r²SCAN+D4 gives a two-dimensional (2D) nanosheet of silicon disulfide (bilayer, parallel stacking, S above subsurface S) an ionization potential of 6.71 eV. DFT (r2SCAN) gives HfLi2AgAuHg [Pm, #6] (superlattice, 1/1 stacking) an atomic volume of 18.0 Å³ per atom. hybrid DFT (HSE06) predicts that ZrTiTe2 [P-6m2, #187] (superlattice, 2/2 stacking) has a theoretical E_gap of 0.00 eV. DFT (PBEsol) predicts that Au4TiCu [Amm2, #38] (superlattice, 1/1 stacking) has a calculated density of 15.67 g/cm3, an average nearest-neighbour interatomic distance of 2.773 Å, an a-axis length of 3.965 Å, a b-axis length of 3.962 Å, a lattice constant c of 12.13 Å and a mean interatomic distance between copper and its 12 nearest neighbouring atoms of 2.812 Å. MS-B86bl gives a two-dimensional (2D) nanosheet of Ni3GeTe2 (180°-twisted bilayer, Te-on-Te stacking) a N(E) within ~0.2 eV of EF of 0.513 states/eV per atom. DFT (PBEsol) predicts that Ba2CrWNi2As4 [C222, #21] (superlattice, 2/2 stacking) has a theoretical E_gap of 0.00 eV. DFT (PBEsol) gives HfZrNb2 [Cmm2, #35] a ΔHf of 0.08 eV per atom. TPSS predicts that V3Mo3Sn2 [R32] (1 + 1 superlattice) (remark: doubtful: it includes the strain energy of another functional's geometry) has a ΔHf of -0.13 eV per atom. revTPSS gives RbScS2 [R3m, #160] (remark: doubtful: it includes the strain energy of another functional's geometry) a ΔHf of -1.80 eV per atom. DFT (PBEsol) gives discandium carbide [Fd-3m, #227] a theoretical E_gap of 0.00 eV. hybrid DFT (HSE06) gives TaMoRu2Si2 [Pmm2] (1 + 1 superlattice) a theoretical E_gap of 0.00 eV. r²SCAN+D3(BJ) gives a two-dimensional (2D) nanosheet of Ni2SnTe2 (two monolayers in the same orientation, tellurium above tellurium) a theoretical E_gap of 0.00 eV. PET-OMat-S (machine-learned potential) predicts that BaSrNi6 [R-3m, #166] (superlattice, 1/1 stacking) has an atomic volume of 18.9 Å³ per atom. hybrid DFT (HSE06) gives Zr6Ga2CN [C2/m, #12] (superlattice, 1/1 stacking) (remark: doubtful: it includes the strain energy of another functional's geometry) a ΔHf of -1.00 eV per atom. DFT (r2SCAN) gives Zr4SiGe [P4/nbm, #125] (superlattice, 1/1 stacking) an atomic volume of 19.7 Å³ per atom. r²SCAN+rVV10 predicts that hafnium disulfide [P63/mmc, #194] (remark: doubtful: it includes the strain energy of another functional's geometry) has a ΔHf of -1.64 eV per atom. RPA@r²SCAN predicts that titanium disulfide [P63/mmc, #194] has a ΔHf of -1.34 eV per atom. Measurements on TiS2 (α, P-3m1) find a formation enthalpy of -97.3 kcal/mol (298 K). r²SCAN+rVV10 predicts that HfZrCoNi [Amm2, #38] has an atomic volume of 15.8 Å³ per atom. DFT (r2SCAN) gives InAlPSb [P-4m2, #115] an a-axis length of 4.247 Å, a lattice constant c of 12.11 Å, a calculated density of 4.481 g/cm3, an average nearest-neighbour interatomic distance of 2.549 Å and a mean interatomic distance between phosphorus and its 4 nearest neighbouring atoms of 2.520 Å. PET-OMat-S (machine-learned potential) gives Fe6AlGa [Pmmm, #47] (superlattice, 3/3 stacking) a Hill shear modulus of 42.32 GPa, a Young's modulus E in the Hill approximation of 113.3 GPa, a Poisson's ratio (Hill) of 0.339, a longitudinal acoustic velocity (polycrystalline average) of 4.787 km s⁻¹, an aggregate shear-wave velocity VS of 2.362 km s⁻¹ and a Debye temperature derived from elastic moduli of 346.6 K. DFT (r2SCAN) predicts that Re2S2TeSe [P-4m2, #115] (superlattice, 2/2 stacking) (remark: doubtful: the gap is so narrow that the bands may be inverted) has an effective mass of electrons of 0.39 m_0. DFT (PBEsol) gives Y2CSe [R3m, #160] (remark: doubtful: the gap is so narrow that the bands may be inverted) an effective mass of electrons of 0.16 m_0. PET-OMat-S (machine-learned potential) predicts that YSiGe [I-4m2] (1 + 1 superlattice) has an incompressibility of 73 GPa. DFT-LDA gives inverse Heusler Fe2CoSi [F-43m, #216] a net magnetization of 1.18 Bohr magnetons per atom. In experiments on it, the saturation moment per atom is 1.22 μB (polycrystal, 5 K, SQUID magnetometry at 5 T). mBEEF predicts that BaSr2CaIr4 [Pm, #6] (superlattice, 1/1 stacking) has a theoretical E_gap of 0.00 eV. hybrid DFT (HSE06) predicts that Li2Au2SeS [C2/m, #12] (superlattice, 2/2 stacking) has a ΔHf of -0.74 eV per atom. DFT-LDA gives Ti4CdAu [P4/mmm, #123] (superlattice, 1/1 stacking) a N(E) within ~0.4 eV of EF of 0.866 states/eV per atom. DFT (r2SCAN) gives Zn2Sn2PBi2Sb [P1, #1] a N(E) within ~0.4 eV of EF of 0.055 states/eV per atom. DFT (PBEsol) predicts that BaNiRuGe2 [I-4m2] has a ΔHf of -0.48 eV per atom. DFT (PBEsol) predicts that CaLaTeSe [P4mm, #99] (superlattice, 2/2 stacking) has a N(E) within ~0.4 eV of EF of 0.400 states/eV per atom. DFT (r2SCAN) predicts that CrWB8 [Pmn21, #31] (superlattice, 2/2 stacking) has a N(E) within ~0.4 eV of EF of 0.112 states/eV per atom. DFT (PBEsol) gives TaZn2Tl [P4/mmm, #123] an atomic volume of 16.7 Å³ per atom.